Computed values

tetragonal Na$_2$Ti$_2$As$_2$O (space group I4/mmm, No. 139) by r²SCAN+D4 → volume 18 Å³ per atom
tetragonal Cu$_2$ZnSnS$_4$ (space group I-4, No. 82) by AM05 → volume 20 Å³ per atom [experiment: volume 20.02 Å³/atom (293 K, diffraction)]
zinc-blende InSb (space group F-43m) by r2SCAN meta-GGA → volume 35 Å³ per atom [experiment: volume 34.12 Å³/atom (diffraction)]
buetschliite (K$_2$Ca(CO$_3$)$_2$) by r²SCANh → volume 14 Å³ per atom [experiment: volume 13.80 Å³/atom (diffraction)]
beta-NaFeO2-type LiGaSe$_2$ by PBE0 → volume 23 Å³ per atom [experiment: volume 22.98 Å³/atom (diffraction)]
orthorhombic SrSn$_2$Se$_4$ (space group Fdd2, No. 43) by optB88-vdW → volume 30 Å³ per atom [experiment: volume 28.99 Å³/atom (293 K, diffraction)]
tetragonal BaC$_2$ by DFT (PBE) → volume 23 Å³ per atom
BaZnOS (space group Cmcm) by DFT (PBE) → volume 20 Å³ per atom [experiment: volume 19.47 Å³/atom (240 K, diffraction)]
cubic Cd$_4$As$_2$I$_3$ (space group Pa-3, No. 205) by r²SCANh → volume 31 Å³ per atom [experiment: volume 30.46 Å³/atom (diffraction)]
cubic SiI$_4$ (space group Pa-3, No. 205) by MACE-MPA-0 (a learned potential that was trained on PBE), at its own relaxed structure and not DFT's → volume 55 Å³ per atom [experiment: volume 42.98 Å³/atom (diffraction)]
tetragonal LiBa$_4$Ga$_5$Se$_{12}$ (space group P-42$_1$c, No. 114) by rev-vdW-DF2 → volume 28 Å³ per atom [experiment: volume 27.35 Å³/atom (93 K, diffraction)]
Cs$_2$AgBiCl$_6$ double perovskite by HSE06 hybrid DFT → volume 33 Å³ per atom [experiment: volume 31.43 Å³/atom (293 K, diffraction)]